{"compound": "orthorhombic WTeO3Se3", "space_group": "Cmm2", "method": "PET-OMAD-S (machine-learned potential)", "remark": "without LO-TO splitting", "highest-frequency Γ mode without LO–TO splitting [cm-1]": 965}
{"compound": "MoSe2", "system": "ultrathin sheet", "method": "Stillinger-Weber (force field)", "remark": "without LO-TO splitting", "highest-frequency Γ mode without LO–TO splitting [cm-1]": 403}
{"compound": "trigonal TiSiC2", "space_group": "P3m1", "method": "PET-OMAD-S+D3(BJ) (machine-learned potential)", "remark": "without LO-TO splitting", "highest-frequency Γ mode without LO–TO splitting [cm-1]": 835}
{"compound": "Al2SeS", "space_group": "P-6m2", "system": "-0.75% biaxial strain in the (0001) plane", "method": "PBE+D3(BJ)", "remark": "without LO-TO splitting", "highest-frequency Γ mode without LO–TO splitting [cm-1]": 488}
{"compound": "CdTe", "method": "CHGNet 0.3.0+D3(BJ) (machine-learned potential)", "remark": "without LO-TO splitting", "highest-frequency Γ mode without LO–TO splitting [cm-1]": 115, "experiment": "highest zone-centre phonon 141 cm⁻¹ (Raman scattering)"}
{"compound": "cubic ordered LiTa0.5Nb0.5O3", "space_group": "Fm-3m", "method": "DFT (PBEsol)", "remark": "without LO-TO splitting", "highest-frequency Γ mode without LO–TO splitting [cm-1]": 977}
{"compound": "wurtzite AlAs", "space_group": "P63mc", "system": "+2% (0001) biaxial strain", "method": "CHGNet 0.3.0 (machine-learned potential)", "remark": "without LO-TO splitting", "highest-frequency Γ mode without LO–TO splitting [cm-1]": 241, "experiment": "unstrained AlAs (zinc blende, F-43m): highest zone-centre phonon 363 cm⁻¹ (Raman)"}
{"compound": "Al4SbAs3", "space_group": "P-43m", "method": "BLYP", "remark": "without LO-TO splitting", "highest-frequency Γ mode without LO–TO splitting [cm-1]": 368}
{"compound": "Cs2MoNaF6", "space_group": "Fm-3m", "method": "DFT (PBE)", "remark": "without LO-TO splitting", "highest-frequency Γ mode without LO–TO splitting [cm-1]": 481}
{"compound": "cubic TiSrO3", "system": "+2.4% (110) biaxial strain", "method": "DFT (PBE)", "remark": "without LO-TO splitting", "highest-frequency Γ mode without LO–TO splitting [cm-1]": 503, "experiment": "unstrained TiSrO3 (cubic perovskite, Pm-3m): highest zone-centre phonon 544 cm⁻¹ (single crystal, 300 K, infrared ellipsometry)"}
{"compound": "Ta4GeC3", "space_group": "P-43m", "method": "r2SCAN meta-GGA", "remark": "without LO-TO splitting", "highest-frequency Γ mode without LO–TO splitting [cm-1]": 671}
{"compound": "trigonal Sc2Zn2S5", "space_group": "P-3m1", "method": "vdW-DF-C09", "remark": "without LO-TO splitting", "highest-frequency Γ mode without LO–TO splitting [cm-1]": 382}
{"compound": "zincblende ScN", "space_group": "F-43m", "method": "r2SCAN meta-GGA", "remark": "without LO-TO splitting", "highest-frequency Γ mode without LO–TO splitting [cm-1]": 500, "experiment": "ScN (Fm-3m): highest zone-centre phonon 340.7 cm⁻¹ (film, spectroscopic ellipsometry)"}
{"compound": "MgSiO3 ilmenite", "system": "uniaxial strain ε = +2% along [0001]", "method": "DFT (PBEsol)", "remark": "without LO-TO splitting", "highest-frequency Γ mode without LO–TO splitting [cm-1]": 759, "experiment": "unstrained MgSiO3 (R-3): highest zone-centre phonon 802 cm⁻¹ (powder, 293 K, Raman spectroscopy)"}
{"compound": "hexagonal ordered W0.5Mo0.5Se2", "space_group": "P-6m2", "system": "+4.5% (0001) biaxial strain", "method": "GFN1-xTB (tight binding)", "remark": "without LO-TO splitting", "highest-frequency Γ mode without LO–TO splitting [cm-1]": 285}
{"compound": "tetragonal Ni4Mn", "space_group": "I4/mmm", "method": "PET-OMat-S (machine-learned potential)", "remark": "without LO-TO splitting", "highest-frequency Γ mode without LO–TO splitting [cm-1]": 282}
{"compound": "rhombohedral ZnGeN2", "space_group": "R3m", "system": "pressure: 10 GPa", "method": "DFT (PBEsol)", "remark": "without LO-TO splitting", "highest-frequency Γ mode without LO–TO splitting [cm-1]": 814, "experiment": "ZnGeN2 (Pna21) at ambient pressure: highest zone-centre phonon 785.9 cm⁻¹ (single crystal, polarized micro-Raman)"}
{"compound": "tetragonal TeSe", "space_group": "P4/mmm", "system": "under uniaxial strain of -2.25% in the [110] direction, other dimensions fixed", "method": "PET-OMAD-S (machine-learned potential)", "remark": "without LO-TO splitting", "highest-frequency Γ mode without LO–TO splitting [cm-1]": 155}
{"compound": "rhombohedral YKS2", "space_group": "R-3m", "method": "CHGNet 0.3.0+D3(BJ) (machine-learned potential)", "remark": "without LO-TO splitting", "highest-frequency Γ mode without LO–TO splitting [cm-1]": 242}
{"compound": "cubic AlRu2Mo", "space_group": "Fm-3m", "method": "PET-OMat-S (machine-learned potential)", "remark": "without LO-TO splitting", "highest-frequency Γ mode without LO–TO splitting [cm-1]": 300}
{"compound": "monoclinic In2BAlN4", "space_group": "Pm", "method": "DFT (PBEsol)", "remark": "without LO-TO splitting", "highest-frequency Γ mode without LO–TO splitting [cm-1]": 984}
{"compound": "zinc-blende CuCl", "space_group": "F-43m", "system": "+4.5% uniaxial strain along [110], other dimensions held", "method": "DFT (PBE)", "remark": "without LO-TO splitting", "highest-frequency Γ mode without LO–TO splitting [cm-1]": 109, "experiment": "unstrained CuCl (F-43m): highest zone-centre phonon 173 cm⁻¹ (single crystal, 80 K, Raman)"}
{"compound": "matlockite-type BaFCl", "system": "lattice fixed to that of BaFBr", "method": "DFT (PBEsol)", "remark": "without LO-TO splitting", "highest-frequency Γ mode without LO–TO splitting [cm-1]": 259}
{"compound": "half-Heusler ZrNiSn", "space_group": "F-43m", "method": "PET-OMat-S+D3(BJ) (machine-learned potential)", "remark": "without LO-TO splitting", "highest-frequency Γ mode without LO–TO splitting [cm-1]": 234}
{"compound": "trigonal Sn2CuAg", "space_group": "P3m1", "method": "DFT (PBEsol)", "remark": "without LO-TO splitting", "highest-frequency Γ mode without LO–TO splitting [cm-1]": 188}
{"compound": "ordered W0.5Mo0.5Te2", "system": "ultrathin sheet", "method": "DFT-LDA", "remark": "without LO-TO splitting", "highest-frequency Γ mode without LO–TO splitting [cm-1]": 292}
{"compound": "TaW6", "space_group": "I4/mmm", "method": "EAM (force field)", "remark": "without LO-TO splitting", "highest-frequency Γ mode without LO–TO splitting [cm-1]": 194}
{"compound": "NaCuS", "space_group": "P4/nmm", "system": "+2% biaxial strain in the (001) plane", "method": "DFT-LDA", "remark": "without LO-TO splitting", "highest-frequency Γ mode without LO–TO splitting [cm-1]": 280}
{"compound": "NaCl", "system": "uniaxial strain ε = +1% along [001]", "method": "PET-MAD-S 1.6 (machine-learned potential)", "remark": "without LO-TO splitting", "highest-frequency Γ mode without LO–TO splitting [cm-1]": 176, "experiment": "NaCl (Fm-3m): highest zone-centre phonon 164 cm⁻¹ (film, far-infrared transmission)"}
{"compound": "trigonal Mo4Hf8CN3", "space_group": "P-3m1", "method": "PET-OMAD-S (machine-learned potential)", "remark": "without LO-TO splitting", "highest-frequency Γ mode without LO–TO splitting [cm-1]": 607}
{"compound": "3C-SiC", "system": "+1% (111) biaxial strain", "method": "Tersoff (force field)", "remark": "without LO-TO splitting", "highest-frequency Γ mode without LO–TO splitting [cm-1]": 981, "experiment": "unstrained SiC (3C (zinc blende), F-43m): highest zone-centre phonon 797.5 cm⁻¹ (292 K, FTIR reflectance)"}
{"compound": "rhombohedral ordered Mg0.2Hg0.8S0.8Se0.2", "space_group": "R3m", "method": "PET-OMat-S (machine-learned potential)", "remark": "without LO-TO splitting", "highest-frequency Γ mode without LO–TO splitting [cm-1]": 330}